Calculated properties

Ru2RhCo (No. 25), +3% biaxial strain in the (001) plane by vdW-DF-C09 => magnetization M 0.00 Bohr magnetons per atom
BaCdAsF (P4/nmm) by vdW-DF-cx => V/N 22.9 Å^3/atom
TiSeTe, 2D sheet, on the lattice of MoSeTe by DFT-PBEsol => average distance from each atom to its closest neighbor 2.587 Å, thickness excluding van der Waals radii 3.527 Å, mean Ti-site bond distance (CN = 6) 2.635 Å
Mg3Zn2O5 (No. 166), -1.5% uniaxial strain along [0001] by DFT (LDA) => CBM effective mass 0.29 m_e
Al2O3 (R3m) by DFT-PBEsol => mh* (harmonic average over directions) 0.772 m_e
zirconium disulphide, 2D sheet, on the lattice of TiS2 by PET-OMat-S (machine-learned potential) => lowest optical phonon frequency at Γ (imaginary shown as negative) 125.3 1/cm
stannic sulfide, 2D sheet by DFT-PBE (remark: without LO-TO splitting) => highest optical phonon frequency at Γ 345 1/cm
B6AlSb7 (No. 8), +2.4% uniaxial strain along [100] by DFT-PBE => V/N 20.1 Å^3/atom
InCr3O6 (No. 146) by DFT-r2SCAN => calculated gap between occupied and unoccupied bands at the sampled k-points (may overestimate the band gap, reported as 0 below 0.1 eV) 1.96 eV
Al2PAs (No. 160), at 2 GPa by DFT-PBEsol => mh* (harmonic average over directions) 0.285 m_e
Ge2InSbTe5 (P3m1) by rev-vdW-DF2 => a-axis length 4.242 Å, c 17.22 Å, theoretical density 6.309 g cm⁻³, average distance from each atom to its closest neighbor 2.933 Å [measured: Ge2InSbTe5 (trigonal, P-3m1): density 6.4356 g/cm³ (X-ray density from lattice parameters)]
NbWO5 (Amm2) by DFT-PBEsol => theoretical density 6.306 g cm⁻³, average distance from each atom to its closest neighbor 1.911 Å, a-axis length 3.822 Å, b 3.793 Å, c 12.96 Å, mean Nb-site bond distance (CN = 5) 1.943 Å
L12 Pd3Fe (Pm-3m) by DFT-r2SCAN => magnetization M 1.11 Bohr magnetons per atom [measured: saturation moment per atom 1.147 μB (experimental moment per unit cell)]
HgBe5Te6 (No. 8) by DFT-PBEsol => calculated smallest valence-to-conduction band gap at the same k-point 1.875 eV
Ca2AuGaO4 (P4/mmm) by DFT-PBE => calculated energy band gap 0.00 eV
chlorargyrite (silver monochloride), -0.8% uniaxial strain along [001] by DFT-PBE => energy relative to the unstrained structure 0.108 meV per atom, longitudinal stress in uniaxial tension (+) or compression (−) -0.184 GPa